Calculated properties

B1 NbC | r2SCAN+D4 | net moment: 0.0 μB/atom
δ-NbN | optB86b-vdW | bulk modulus: 322 GPa; vs lab value: bulk modulus 292 GPa (single crystal, from measured single-crystal elastic constants)